Calculated properties

monoclinic ZrHfO4 (P2/c)
functional: PBEsol
theoretical smallest direct gap: 4.175 eV

hexagonal boron phosphide (P63/mmc), 2D form, 2 layers
functional: r2SCAN
theoretical smallest direct gap: 0.598 eV
lab value: BP (F-43m): smallest direct gap = 4.25 eV (film, photo- and electroreflectance)

monoclinic SnSSe (P2/m)
functional: PBE+D3(BJ)
theoretical smallest direct gap: 0.959 eV

sanmartinite (zinc tungstate), (010) surface plane, 17.5 Å film
functional: HSE06@PBE
theoretical smallest direct gap: 4.799 eV

monoclinic HfSSe (C2/m), 2D form, 1 layer
functional: HSE06@PBE
theoretical smallest direct gap: 1.640 eV

rhombohedral BiSbSe3 (R3m), 2D form, 3 layers
functional: HSEsol
theoretical smallest direct gap: 0.511 eV

monoclinic Zn2SSe (Cm), (010) surface plane, 3.9 Å film
functional: PBE0@PBE
theoretical smallest direct gap: 4.758 eV

orthorhombic SrSnS3 (Pnma), (010) surface plane, 7.7 Å film
functional: HSE06@PBE
theoretical smallest direct gap: 1.925 eV

zinc-blende GaSb (F-43m), (110) surface, 17.3 Å film
functional: HSE06@PBE
theoretical smallest direct gap: 1.150 eV
lab value: bulk GaSb (sphalerite, F-43m): band gap = 0.72 eV

1T-HfSe2 (P-3m1), sheet, 2 layers
functional: PBE0@PBE
theoretical smallest direct gap: 3.060 eV
lab value: bulk HfSe2 (1T, P-3m1): smallest direct gap = 2.02 eV (reflectivity)

trigonal InGaSe2 (P3m1), 2D form, 1 layer
functional: optB86b-vdW
theoretical smallest direct gap: 1.612 eV

orthorhombic tantalum pentoxide (Cmmm), (110) surface plane, 3.7 Å film
functional: PBE0@PBE
theoretical smallest direct gap: 5.478 eV
lab value: bulk Ta2O5 (Amm2): band gap = 4.0 eV (powder, diffuse reflectance)

tetragonal Mg5S4Te (I-4m2)
functional: HSE06
theoretical smallest direct gap: 2.889 eV

rock-salt lead telluride (Fm-3m), (110) surface plane, 9.1 Å film
functional: PBEsol
theoretical smallest direct gap: 0.921 eV
lab value: bulk PbTe (rocksalt, Fm-3m): smallest direct gap = 0.32 eV (300 K)

orthorhombic zinc silicon nitride (Pna21), (010) surface plane, 15.8 Å film
functional: HSE06@PBE
theoretical smallest direct gap: 4.152 eV

orthorhombic silica (Pna21), (100) surface plane, 10.2 Å film
functional: HSE06@PBE
theoretical smallest direct gap: 4.246 eV
lab value: bulk SiO2 (P42/mnm): optical gap = 8.75 eV (single crystal, 290 K, optical absorption threshold)